Calculated properties

crystal	symmetry	theory	volume [Å³/atom]	experiment
NaCl-type protactinium monocarbide	-	r2SCAN	16.4	-
Ca2BeN2	P21/c	r2SCAN	13.1	-
MgSc2S4	Fd-3m	r2SCAN+rVV10	21.4	volume 21.43 Å³/atom (diffraction)
Ag2CdSiS4	I-42m	r2SCANh	22.3	-
hexagonal scandium zinc telluride (Sc₆ZnTe₂)	P6̄2m, no. 189	r2SCAN	22.3	-
Pt4Si	P4/nmm	r2SCAN+rVV10	15.2	-
NdAl3(BO3)4	R32	r2SCAN	9.2	-
BaCu2O2	I41/amd	r2SCAN+U	16.4	volume 16.48 Å³/atom (diffraction)
orthorhombic intermetallic BaAg₂Au₃	Cmcm, no. 63	r2SCAN	23.7	-
Hf2ZnN	Cmcm	r2SCAN	15.0	-
CaMnGe2O6	C2/c	r2SCAN+U	12.4	-
orthorhombic intermetallic LaCu₆Ag₆	Immm, no. 71	r2SCAN	16.0	-
orthorhombic Ag₂GeTe₂Se	Cmc2₁, no. 36	r2SCAN	29.4	-
tetragonal intermetallic Nb₂Ga₃	P4/m, no. 83	r2SCAN	16.2	-
TiTa2AlC2	P63/mmc	r2SCAN	12.9	-
monoclinic RbKCO₃	C2/c, no. 15	r2SCAN	16.4	-
trigonal gallium aluminum nitride (Ga₇AlN₈)	P3m1, no. 156	HSE06	11.2	-
triclinic magnesium vanadium oxide (Mg₈V₅O₁₆)	P1, no. 1	r2SCAN+U	10.1	-
rhombohedral intermetallic Ti₆Ni₇	R3̄m, no. 166	r2SCAN	13.0	-
tetragonal Ba₁₁(CN₂)₂N₆	P4₂nm, no. 102	PBEsol	22.8	-
tetragonal Cu₂MgSiTe₄	I4̄, no. 82	r2SCAN+rVV10	27.4	-
orthorhombic dysprosium cobalt boride (DyCoB₄)	Pbam, no. 55	r2SCAN	9.5	-
tetragonal barium copper oxide (BaCu₄O₄)	P4/nbm, no. 125	r2SCAN	14.8	-
monoclinic Ag₂HgSiSe₂S₂	C2, no. 5	r2SCAN+rVV10	23.6	-